Computed values

GW (G0W0 from PBE) gives orthorhombic SnPN3 [Amm2, #38] a calculated minimum direct energy gap of 2.644 eV.
PBE+D3(BJ) gives orthorhombic ordered MoS1.5Te0.5 [Imm2, #44] (+0.8% uniaxial strain along [100]) a length of lattice vector a of 3.255 angstrom, a length of lattice vector b of 25.62 angstrom, a lattice parameter c of 5.543 angstrom, a volumetric mass density of 5.972 g/cm^3, a mean nearest-neighbor separation of 2.448 angstrom and a minimum distance from S to its nearest neighbors of 2.384 angstrom.
As measured, unstrained WS2 (2H, P63/mmc) has a band gap of 1.4 eV (bulk, indirect). LDA predicts that hexagonal WS2 [P6_3/mmc, #194] (+2.4% biaxial strain in the (0001) plane, other dimensions held) has a calculated band-gap energy of 0.77 eV.
As measured, MoS2 (R3m) has a volume of 17.68 Å³/atom (diffraction). GFN1-xTB (tight binding) gives 3R-MoS2 [R3m] (remark: doubtful: it relaxed to a cell whose proportions differ from the given one's by over 8%) a volume of 17.8 Å³ per atom.